Calculated properties

SrReRhSi2 in P4/nmm
functional: DFT-r2SCAN
volume per atom: 18 Å³/atom

orthorhombic Rh2PaLu in Pmn21
functional: DFT-r2SCAN
volume per atom: 21 Å³/atom

HfFe4Si2 in Pnnm
functional: DFT-r2SCAN
volume per atom: 13 Å³/atom

trigonal TaU2C3 in P-3m1
functional: DFT-r2SCAN
volume per atom: 14 Å³/atom

orthorhombic iron(II) oxide in Ama2
functional: r2SCAN+U
volume per atom: 10 Å³/atom
experiment: FeO (R-3m): volume = 10.07 Å³/atom (8 K, diffraction)

orthorhombic sodium monophosphide in P212121
functional: DFT-r2SCAN
volume per atom: 21 Å³/atom
experiment: volume = 21.60 Å³/atom (diffraction)

tetragonal InKBr2 in P4/mmm
functional: DFT-r2SCAN
volume per atom: 36 Å³/atom

tetragonal La3Li2Rb4H11 in I4mm
functional: DFT-PBE
volume per atom: 21 Å³/atom